orthorhombic perovskite CaZrS3 was studied in r²SCAN+rVV10, where its total magnetic moment per atom equals 0.00 μ_B/atom.

Within r²SCAN, KAuH3 (space group I4/mmm) is found to have a theoretical density of 5.51 g/cm^3, an energy relative to the most stable decomposition products of -6 meV per atom and a cohesive energy (E_coh) of 2.49 eV atom⁻¹.

Ca2PdBr2 (space group P-3m1) was studied in optB86b-vdW, where its calculated band gap equals 0.91 eV.

Ge3N4 (space group I-43d) was studied in r²SCAN, where its total magnetic moment per atom equals 0.00 μ_B/atom.

Within r²SCAN, K3Ag(PO4)2 (space group C2/m) is found to have a site magnetic moment (max.) of 0.70 μ_B, a μ_0M_s of 0.00 T and an E(lowest non-FM order) − E(FM) of -15 meV per magnetic atom.

Rb2VCl6 (space group I4/mmm) was studied in r²SCAN+U, where its ΔHf equals -1.77 eV atom⁻¹.

Pa3Pt2Si4 (space group P-62m) was studied in r²SCAN, where its calculated band gap equals 0.00 eV.

Measurements on HfSiS (P4/nmm) find a band gap of 0 eV (PbFCl-type tetragonal, metallic, no gap). HfSiS (space group P4/nmm) was studied in r²SCAN, where its calculated band gap equals 0.00 eV.

Within HSE, Rb3Na2Gd5O10 (space group P-1) is found to have a calculated band gap of 4.92 eV.

Within r²SCAN, Ba2Fe2Al2H13 (space group P-6) is found to have a calculated band gap of 0.00 eV.

Within r²SCAN+rVV10, LiBe2(BO3)F2 (space group P1) is found to have a theoretical density of 2.38 g/cm^3, an energy relative to the most stable decomposition products of 49 meV per atom and a cohesive energy (E_coh) of 5.91 eV atom⁻¹.

When Sb2O5 (C2/c) is measured, the density is 6.7 g/cm³. When Sb2O5 (cubic) is measured, the cohesive energy is 4.0952 eV per atom (0 K). Sb2O5 (space group Ima2) was studied in r²SCAN, where its theoretical density equals 4.56 g/cm^3, its energy relative to the most stable decomposition products equals 173 meV per atom and its cohesive energy (E_coh) equals 4.00 eV atom⁻¹.

Ho5In3 (space group P6_3/mcm) was studied in r²SCAN (remark: 4f moments left out), where its total magnetic moment per atom equals 0.00 μ_B/atom.

Sb2O3 (space group P2_1/m) was studied in r²SCAN+rVV10, where its total magnetic moment per atom equals 0.00 μ_B/atom.

Within GGA-PBE, WB4 (space group P6_3/mmc) is found to have a ΔHf of -0.24 eV atom⁻¹.

CaIrGe3 (space group I4mm) was studied in r²SCAN, where its theoretical density equals 7.67 g/cm^3, its energy relative to the most stable decomposition products equals 1 meV per atom, its cohesive energy (E_coh) equals 4.70 eV atom⁻¹ and its density of states at the Fermi level equals 0.32 per eV per atom.